DFT results

[HSE06] Cs₂Cu₂TiSiO₆ in P2/c: calculated minimum vertical gap between the valence and conduction bands = 2.98 eV, calculated E_gap with SO coupling = 2.73 eV
[the study of doping limits (r2SCAN+rVV10, against HSE06's band edges)] In₂AlO₄F in Pnma: p-type doping limit above the VBM = 1.74 eV, n-type dopability limit below the conduction-band minimum (CBM) = 0.24 eV
[r2SCAN+rVV10] CuIn₃Se₅ in P1: density = 5.55 g/cm^3, formation energy with respect to competing phases = 4 meV/atom, cohesive energy Ec = 3.45 eV atom⁻¹
[r²SCAN] Y₃Hf₂N₅ in P6₃/mmc: bulk elastic modulus = 203 GPa
[r²SCAN] V₃Ni₄ in I4/mmm: volume = 11 A^3/atom
[r²SCAN] CdSc4Hf(AsO4)6 in Imm2: shear modulus μ = 71 GPa, Young's modulus E = 186 GPa
[r²SCAN] HgW₂SeS₃ in P2/m: shear modulus μ = 23 GPa, Young's modulus E = 59 GPa
[r²SCAN] Sc₃Ni₂Ga₉(123) in Immm, treated as non-magnetic: surface energy γ = 1.2 J/m2
[r²SCAN] Cs5BaPd9Se12 in Cm: E_form = -0.9 eV atom⁻¹
[HSE06] MgHgTe₂ in R3̄m: calculated minimum vertical gap between the valence and conduction bands = 1.63 eV, calculated E_gap with SO coupling = 1.06 eV
[r²SCAN] Co2Fe2O3N in Cmm2: volume = 11 A^3/atom
[r²SCAN] eulytine (bismuth orthosilicate): volume = 14 A^3/atom; vs experimental value: volume 14.32 Å³/atom (diffraction)
[r2SCAN+U] CdSn₄S₈ in F4̄3m: shear modulus μ = 12 GPa, Young's modulus E = 33 GPa
[HSE06] Zn₇TlAlGe₇As₁₆ in P4̄: magnetic moment = 0.0 μ_B/atom
[PBEsol] SrLaCoCuGe₂N₂ in Pmm2: volume = 16 A^3/atom
[r²SCAN] LaYPd6 in P4/mmm, (100) surface: surface energy γ = 1.5 J/m2